At the r2SCAN, at 300 K with vibrations level, NaInS2 (I-42d) shows a volume at 300 K with vibrations by r2SCAN of 26.49 Å³ per atom. In experiments on NaInS2 (R-3m), the volume is 20.76 Å³/atom (diffraction). At the an independent-particle absorption spectrum (r2SCAN+rVV10, shifted to HSE06's gap) level, lithium magnesium nitride (Pnma) shows a birefringence at 589 nm of 0.058, a refractive index at 589 nm of 2.16 and a computed height of the onset of absorption above the band gap of 0.14 eV. According to r2SCAN+rVV10, BiThI (P4/nmm) has a magnetic moment of 0.00 μB per atom. At the PBEsol, at 300 K with vibrations level, LaRu2P2 (I4/mmm) shows a volume at 300 K with vibrations by PBEsol of 17.18 Å³ per atom. According to r²SCAN, TlInBi (P63/mmc) has a density of 9.73 g/cm³, an energy above competing phases of 28 meV/atom, a cohesive energy of 2.28 eV/atom and a states at Fermi level of 0.42 per eV per atom. According to r²SCAN, Ca2Ni2GaC (Immm) has a plasma energy in r2SCAN of 3.86 eV, a resistivity at 300 K of a square wire 8 nm wide in r2SCAN of 17.4 μΩ cm, a phonon-limited resistivity at 77 K by Ziman's formula in r2SCAN of 1.68 μΩ cm, a rise of the phonon-limited resistivity with temperature at 300 K in r2SCAN of 0.38 % per K, a Drude lifetime of the electrons at 300 K in r2SCAN of 26.8 fs and a ratio of the highest to the lowest resistivity by direction of 6.19. At the r2SCAN+rVV10 with independent particles and HSE06's gap, where absorption reaches 1 per μm level, ScCl2F (Immm) (remark: by direct transitions alone, 0.23 eV above the indirect gap) shows a photon energy at which absorption reaches 1 per μm of 5.24 eV. At the r²SCAN level, Na3Ge3AsP2 (P3m1) shows a density of 3.48 g/cm³ and an energy above competing phases of 24 meV/atom. According to PBEsol, CsPtPb (P21/m) has a density of 8.61 g/cm³ and a states at Fermi level of 0.38 per eV per atom. According to r²SCAN, CeCl2F6 (Cm) has a density of 3.52 g/cm³, an energy above competing phases of 106 meV/atom and a cohesive energy of 3.63 eV/atom. At the r²SCAN level, SnF3 (I4/mmm) shows a computed Kane energy of the transition across the least direct gap of 2.69 eV. According to r²SCAN, CsNaAu (Cmcm) has a share of sunlight that a flat surface absorbs of 70 %, a transmittance of daylight through a film 200 nm thick of 3 % and a ratio of the second-greatest to the greatest of the three principal plasma energies of 0.87. According to LDA, Ra2BeCl6 (Fm-3m) has a depth of absorption at 30.4 nm by TDDFT of 147.0 nm, a depth of absorption at 58.4 nm by TDDFT of 7.0 nm, a reflectance at 30.4 nm by TDDFT of 0.44 %, a reflectance at 58.4 nm by TDDFT of 21.1 % and a depth of absorption at 30.4 nm over that at 58.4 nm of 21.0. According to r²SCAN, InSiHSe4 (P2) (element: Se) has a mean screening shift of Se 3d5/2 of 0.72 eV. According to r2SCAN+rVV10, MgBe2Br6 (Pmm2) has a static dielectric constant of 5.5. According to PBEsol, PtCu4Zn2 (Immm) has a magnetic moment of 0.00 μB per atom.